Relaxed structures from a DFT study of interstitial Ta in PbTiO3 (P4mm)

They can include metastable forms and reference structures, such as a clean host or a free molecule. Learned potentials proposed many of the starting structures, and made any amorphous part.

A periodic cell (O36Pb12TaTi12, charge -1), relaxed in DD-RSH-CAM with forces of up to 0.17 eV/Å left:
61
Lattice="7.6846 -3.8423 4.4826 3.8423 7.6846 -4.4826 -3.8423 7.6846 4.4826" pbc="T T T"
O 3.846 5.738 -2.649
Ta 3.843 7.672 -2.577
Ti 5.856 5.676 -2.109
Ti 1.842 9.692 -2.104
O 1.851 1.905 -0.769
O 1.839 5.649 -0.373
O 5.817 5.662 -0.334
O 1.848 9.659 -0.334
Pb 0.041 7.687 0.14
Pb 0.02 11.561 0.134
Pb 0.049 3.837 0.184
Pb 3.842 3.847 0.232
Pb 7.657 3.832 0.176
Pb 7.712 7.645 0.165
Pb 3.807 11.54 0.151
Pb 3.819 7.646 0.432
O 5.768 0.013 1.579
O 7.63 1.889 1.625
O 3.901 1.92 1.709
O -0.009 5.762 1.702
O 7.66 5.757 1.702
O -0.014 9.611 1.676
O 1.926 11.499 1.695
O 1.939 -0.004 1.801
O 0.005 1.923 1.833
O 5.78 3.819 1.754
O 9.587 3.836 1.842
O 1.914 3.881 1.776
O 3.841 5.743 1.83
O 1.881 7.683 1.783
O 5.792 7.679 1.758
O 3.838 9.614 1.761
Ti 5.772 9.617 1.98
Ti 5.78 1.897 2.15
Ti 1.885 9.646 2.128
Ti 1.881 5.749 2.183
Ti 5.809 5.736 2.152
Ti 9.506 1.809 2.336
Ti 2.009 1.989 2.406
O 5.845 -1.965 3.687
O 5.902 9.739 3.705
O -2.005 5.849 3.751
O 5.84 1.833 3.867
O 1.844 5.79 3.904
O 5.862 5.76 3.876
O 1.868 9.671 3.852
O 1.923 1.897 4.172
Pb 3.871 3.871 4.504
Pb 3.846 7.729 4.548
Pb -0.011 7.736 4.608
O 3.876 1.925 6.025
O 5.782 3.847 6.012
O 1.913 3.872 6.014
O 3.843 5.788 5.959
O 0.033 5.776 6.114
O 5.746 7.645 6.064
O 5.75 0.042 6.158
Ti 5.783 1.908 6.52
Ti 1.898 5.805 6.452
Ti 5.783 5.798 6.477
Pb 3.813 3.874 8.039

A periodic cell (O36Pb12TaTi12, charge +2, atomic moments summing to 0.8 μB), relaxed in r2SCAN with forces of up to 0.24 eV/Å left:
61
Lattice="7.6846 -3.8423 4.4826 3.8423 7.6846 -4.4826 -3.8423 7.6846 4.4826" pbc="T T T"
O 3.803 5.691 -2.859
Ti 5.774 5.729 -2.478
Pb 3.798 3.978 -0.835
O 1.95 5.727 -0.669
O 5.683 5.713 -0.696
O 1.904 9.553 -0.636
O 1.943 1.942 -0.458
Pb 7.616 3.843 0.022
Pb 3.777 7.69 0.044
Pb 7.643 7.689 0.08
Pb 3.815 11.458 0.081
O 1.867 -0.072 1.56
O -0.091 1.876 1.573
O 7.665 1.864 1.639
O 9.554 3.82 1.601
O 7.654 5.766 1.638
O 5.748 -0.067 1.667
O 3.821 1.867 1.744
O 1.884 3.844 1.737
O -0.051 5.745 1.664
O 1.876 7.673 1.661
O 5.732 7.692 1.682
O -0.037 9.573 1.746
O 3.816 9.566 1.698
O 1.876 11.465 1.685
O 5.784 3.837 1.761
O 3.82 5.768 1.768
Ta 1.802 1.83 1.957
Ti 9.536 1.939 2.026
Ti 3.855 3.835 2.01
Ti 5.788 1.84 2.098
Ti 9.537 5.737 2.073
Ti 1.828 5.801 2.124
Ti 1.916 9.542 2.146
Ti 5.791 5.813 2.156
Ti 5.695 9.543 2.2
O 1.787 1.818 3.794
O 5.675 -1.899 3.928
O 5.804 1.827 3.883
O 1.829 5.79 3.896
O 5.804 5.775 3.927
O 1.892 9.569 3.916
O -1.898 5.669 3.952
O 5.71 9.54 3.974
Pb 0.085 7.57 4.449
Pb 7.532 0.078 4.464
Pb 7.661 7.596 4.506
Pb 7.548 11.405 4.461
Pb 7.598 3.856 4.569
Pb 3.852 7.587 4.572
Pb 3.813 3.8 4.891
O 5.728 -0.014 6.144
O -0.018 5.72 6.139
O 3.809 1.893 6.242
O 1.885 3.795 6.238
O 5.731 3.812 6.249
O 5.746 7.619 6.221
O 3.821 5.708 6.26
Ti 1.859 5.749 6.648
Ti 5.757 1.847 6.67
Ti 5.737 5.728 6.718
